C15 LaRu2 (space group Fd-3m) | BLYP | formation energy: -0.19 eV/atom
hexagonal GaMnPt (space group P63/mmc) | DFT (LDA) | magnetic moment: 1.06 μB/atom [experiment: net moment 1.1 μB/atom (saturated by a field of about 0.5 T along c, from 2 to 50 K, by magnetometry, on a single crystal)]
Ba3Cr2O8 (space group R-3m) | DFT (LDA) | volume: 14.6 Å³/atom [experiment: volume 15.74 Å³/atom (diffraction)]
hexagonal B2Re (space group P63/mmc) | rev-vdW-DF2 | lattice constant a: 2.904 Å | lattice constant c: 7.493 Å [experiment: a = 2.9, c = 7.478 Å (hexagonal, powder)]
rhombohedral CoO3Ti (space group R-3) | revPBE+D3 (remark: D3 may have made this false; the highest of several in any direction) | LO phonon at Γ: 678 cm⁻¹
Heusler Ni2SnZr | DFT-PBE | lattice constant a: 6.315 Å [experiment: a = 6.27 Å (MnCu2Al type (Heusler), X-ray powder diffraction)]
monoclinic Bi3ClO4 (space group C2/c) | PBE0 | computed band gap: 4.39 eV [experiment: band gap 3.16 eV (powder, optical absorption edge)]
hexagonal Mo3O8Zn2 (space group P63mc) | r2SCANh | formation energy: -1.99 eV/atom
rock-salt PbTe | PBE0 | Debye temperature: 185 K [experiment: Debye temperature 130 K (rock salt, 300 K)]
tetragonal B2CLuNi2 (space group I4/mmm) | revPBE | longitudinal speed of sound: 5.77 km/s | transverse speed of sound: 2.95 km/s | Debye temperature: 440 K [experiment: Debye temperature 360 K (calorimetric, specific heat)]
orthorhombic In2Te3 (space group Imm2) | DFT-HSE06 | computed least direct gap: 1.00 eV [experiment: In2Te3 (F-43m): smallest direct gap 1.14 eV (298 K)]
orthorhombic BaF4Mn (space group Cmc21) | r2SCAN0 (remark: in its own antiferromagnetic order) | magnetic moment: 0.00 μB/atom
monoclinic Ga2MgS4 (space group C2/c) | HSE06+D3 | electronic permittivity: 5.15
Co2Si (space group Pnma) | HSE06+D3 | spin moment of Co: 1.56 μB
alpha-Co (space group P63/mmc) | OFR2 | longitudinal speed of sound: 6.47 km/s | transverse speed of sound: 3.45 km/s | Debye temperature: 523 K [experiment: longitudinal speed of sound 5798 m/s (hcp, polycrystal), transverse speed of sound 3037 m/s (hcp, polycrystal), Debye temperature 445 K (low-temperature value)]
tetragonal MnO4Pb2 (space group P-421c) | BEEF-vdW | spin moment of Mn: 2.45 μB
La2Ti2O7 (space group P21) | LAK | lattice constant a: 7.820 Å | lattice constant b: 5.642 Å | lattice constant c: 13.218 Å | cell angle β: 98.54 degrees [experiment: a = 7.81, b = 5.55, c = 13.02 Å (X-ray diffraction, on the paper's own axes)]
monoclinic Al2Mo3O12 | r2SCAN+D4 | volume: 14.8 Å³/atom
ThCr2Si2-type As2BaPd2 | revPBE | lattice constant a: 4.564 Å | lattice constant c: 10.666 Å [experiment: a = 4.486, c = 10.315 Å (high-temperature form, ThCr2Si2 type)]
Ba3Er2P4S16 (space group Pbcn) | DFT-PBEsol | volume: 24.0 Å³/atom [experiment: volume 24.56 Å³/atom (293 K, diffraction)]
Mn3Al2Si3O12 (space group Ia-3d) | B3LYP (remark: in its own antiferromagnetic order) | magnetic moment: 0.00 μB/atom
tetragonal CeCoIn5 (space group P4/mmm) | rev-vdW-DF2 | magnetic moment: 0.13 μB/atom
cubic F2Sr (space group Fm-3m) | PBE0 (remark: of the electrons alone, at long wavelengths) | refractive index: 1.45 | birefringence: 0.000 [experiment: refractive index 1.438 (single crystal, at 589 nm, undoped, refractometer)]
rutile F2Zn (space group P42/mnm) | OFR2 | bulk modulus: 116 GPa [experiment: bulk modulus 105.2 GPa (adiabatic)]
L12 Fe3Pt (space group Pm-3m) | rVV10 | spin moment of Fe: 2.71 μB | spin moment of Pt: 0.42 μB [experiment: ordered moment 2.7 μB (for Fe), ordered moment 0.5 μB (Cu3Au type, for Pt, 4.2 K, atomically ordered)]
wolframite-type FeO4W | DFT-PBEsol | volume: 10.8 Å³/atom [experiment: volume 11.26 Å³/atom (diffraction)]
spinel Ga2O4Zn (space group Fd-3m) | DFT-PBE (remark: the highest of several) | LO phonon at Γ: 622 cm⁻¹
tetragonal AsFe2 (space group P4/nmm) | PBE+D3 | isotropic shear modulus: 38.2 GPa | isotropic Young's modulus: 106 GPa | isotropic Poisson's ratio: 0.392 | elastic constant C11: 210 GPa | elastic constant C12: 110 GPa | elastic constant C13: 145 GPa
rock-salt CsF | BEEF-vdW | bulk modulus: 18 GPa [experiment: bulk modulus 23.89 GPa (NaCl structure, 298 K, from single-crystal elastic constants)]
hexagonal AlC2Ti3 (space group P63/mmc) | BEEF-vdW | isotropic shear modulus: 129 GPa | isotropic Young's modulus: 304 GPa | isotropic Poisson's ratio: 0.182 | elastic constant C11: 354 GPa | elastic constant C12: 75.8 GPa | elastic constant C13: 70.2 GPa [experiment: shear modulus 124 GPa (295 K, pulse-echo ultrasound), Young's modulus 297 GPa, Poisson's ratio 0.2]
triclinic B4Be4Na2O11 (space group P1) | r2SCAN+D4 | formation energy: -2.72 eV/atom
tetragonal Cl4OW (space group I4) | revPBE+D3 (remark: D3 may have made this false; without LO-TO splitting) | highest zone-center phonon: 801 cm-1